Computed values

MnFe2Ge (F-43m) | r2SCAN (remark: doubtful) | longitudinal wave speed cL in a polycrystal: 4.727 km/s | transverse sound velocity vt of the polycrystalline aggregate: 1.987 km/s | Debye temperature from elastic constants: 287.3 K
InLiNbRh (F-43m, #216) | HSE06 | longitudinal wave speed cL in a polycrystal: 5.468 km/s | transverse sound velocity vt of the polycrystalline aggregate: 2.954 km/s | Debye temperature from elastic constants: 393.6 K
Mo3Rh (Pm-3n, #223) | SevenNet-0 (machine-learned potential) | longitudinal wave speed cL in a polycrystal: 5.992 km/s | transverse sound velocity vt of the polycrystalline aggregate: 2.615 km/s | Debye temperature from elastic constants: 352.5 K
C6MoNb5 (P-62m, #189) | PBEsol | longitudinal wave speed cL in a polycrystal: 7.690 km/s | transverse sound velocity vt of the polycrystalline aggregate: 3.977 km/s | Debye temperature from elastic constants: 593.5 K
I6KRb2Tl3 (C2/m, #12) | PBEsol (remark: doubtful: it relaxed to a cell whose proportions differ from the given one's by over 8%) | longitudinal wave speed cL in a polycrystal: 2.121 km/s | transverse sound velocity vt of the polycrystalline aggregate: 1.103 km/s | Debye temperature from elastic constants: 104.2 K
Ca2Rh6B (Fm-3m) | PET-OMAD-S (machine-learned potential) | longitudinal wave speed cL in a polycrystal: 5.385 km/s | transverse sound velocity vt of the polycrystalline aggregate: 2.782 km/s | Debye temperature from elastic constants: 379.7 K
Ag2AuBi2FrK2 (C2/m, #12) | PBEsol | longitudinal wave speed cL in a polycrystal: 2.200 km/s | transverse sound velocity vt of the polycrystalline aggregate: 1.245 km/s | Debye temperature from elastic constants: 129.0 K
As5Ga6N (P31m, #157) | PBEsol | longitudinal wave speed cL in a polycrystal: 5.067 km/s | transverse sound velocity vt of the polycrystalline aggregate: 2.895 km/s | Debye temperature from elastic constants: 351.0 K
ordered Ga0.25Al0.75As0.5Sb0.25P0.25 (Pm, #6) | PBEsol | longitudinal wave speed cL in a polycrystal: 5.493 km/s | transverse sound velocity vt of the polycrystalline aggregate: 3.105 km/s | Debye temperature from elastic constants: 358.3 K
Co3Fe2Pt2 (C2/m, #12) | PBEsol | longitudinal wave speed cL in a polycrystal: 5.131 km/s | transverse sound velocity vt of the polycrystalline aggregate: 2.618 km/s | Debye temperature from elastic constants: 379.8 K
CoHfPt2 (I4/mmm, #139) | PBEsol | longitudinal wave speed cL in a polycrystal: 4.647 km/s | transverse sound velocity vt of the polycrystalline aggregate: 2.485 km/s | Debye temperature from elastic constants: 335.6 K
FRb3Te (Pm-3m, #221) | PBEsol | longitudinal wave speed cL in a polycrystal: 3.027 km/s | transverse sound velocity vt of the polycrystalline aggregate: 1.772 km/s | Debye temperature from elastic constants: 182.8 K
dimagnesium silicide (Fm-3m, #225) | vdW-DF | longitudinal wave speed cL in a polycrystal: 7.692 km/s | transverse sound velocity vt of the polycrystalline aggregate: 4.874 km/s | Debye temperature from elastic constants: 568.2 K [measured: Debye temperature 578 K (from elastic constants, from measured elastic constants)]
HfMg3N6Zr2 (C2/m, #12) | PBEsol | longitudinal wave speed cL in a polycrystal: 7.621 km/s | transverse sound velocity vt of the polycrystalline aggregate: 4.593 km/s | Debye temperature from elastic constants: 675.5 K
ordered Al2SiSe0.5S0.5 (I-4, #82) | PBEsol | longitudinal wave speed cL in a polycrystal: 6.544 km/s | transverse sound velocity vt of the polycrystalline aggregate: 3.553 km/s | Debye temperature from elastic constants: 418.3 K
CuS8Sc5 (F-43m, #216) | PET-MAD-S 1.6 (machine-learned potential) | longitudinal wave speed cL in a polycrystal: 6.040 km/s | transverse sound velocity vt of the polycrystalline aggregate: 2.990 km/s | Debye temperature from elastic constants: 361.0 K
Ca3Cl3P (Pm-3m, #221) | PBEsol | longitudinal wave speed cL in a polycrystal: 5.846 km/s | transverse sound velocity vt of the polycrystalline aggregate: 3.463 km/s | Debye temperature from elastic constants: 388.3 K
In6Al3GaP2As8 (C2) | MACE-MPA-0 (machine-learned potential) | longitudinal wave speed cL in a polycrystal: 4.553 km/s | transverse sound velocity vt of the polycrystalline aggregate: 2.367 km/s | Debye temperature from elastic constants: 264.8 K
B3CFeMn3 (Pm, #6) | r2SCAN | longitudinal wave speed cL in a polycrystal: 8.098 km/s | transverse sound velocity vt of the polycrystalline aggregate: 4.959 km/s | Debye temperature from elastic constants: 803.3 K
ordered In0.6Ga0.4As0.3P0.5Sb0.2 (Cm, #8) | SevenNet-l3i5+D3(BJ) (machine-learned potential) | longitudinal wave speed cL in a polycrystal: 4.179 km/s | transverse sound velocity vt of the polycrystalline aggregate: 2.159 km/s | Debye temperature from elastic constants: 243.4 K
K2Li4SbAs (Pmm2) | LDA | longitudinal wave speed cL in a polycrystal: 3.951 km/s | transverse sound velocity vt of the polycrystalline aggregate: 2.356 km/s | Debye temperature from elastic constants: 271.4 K
Al4Cu4In3Sc4Sn (Immm, #71) | PBEsol | longitudinal wave speed cL in a polycrystal: 5.281 km/s | transverse sound velocity vt of the polycrystalline aggregate: 3.063 km/s | Debye temperature from elastic constants: 390.4 K
Al2As6Ga6NP (Amm2, #38) | PET-OMat-S (machine-learned potential) | longitudinal wave speed cL in a polycrystal: 5.187 km/s | transverse sound velocity vt of the polycrystalline aggregate: 3.009 km/s | Debye temperature from elastic constants: 358.5 K
MoCoSi (F-43m) | PET-OMat-S (machine-learned potential) | longitudinal wave speed cL in a polycrystal: 6.100 km/s | transverse sound velocity vt of the polycrystalline aggregate: 3.051 km/s | Debye temperature from elastic constants: 420.6 K